compound  symmetry  functional  volume [Å³ per atom]  lab value
orthorhombic Cu2GaF6  Pnnm  r²SCAN+U  13  -
tetragonal Hf2CrRh  P4/mmm  r²SCAN  17  -
hexagonal K5CuAs2  P6_3/mmc  r²SCAN+rVV10  33  volume 29.38 Å³/atom (diffraction)
rhombohedral LaPd5Sb  R-3  r²SCAN  19  -
cubic ZrRhCuIn  F-43m  r²SCAN  17  -
cubic CaLaAgGa  F-43m  r²SCAN  26  -
tetragonal Sr4MnP4  P4_2/nmc  r²SCAN+rVV10  27  -
orthorhombic Ag2Zr(SeO3)2F2  Cmce  r²SCAN  14  volume 13.97 Å³/atom (293 K, diffraction)
TiTa4Fe5  P4/mmm  r²SCAN  14  -
monoclinic C4H10SeSn  P2_1/c  r²SCAN+rVV10  11  -
monoclinic HfTi2Pd4As4  Pm  r²SCAN  17  -
tetragonal Ta3W5  P4/mmm  r²SCAN  17  -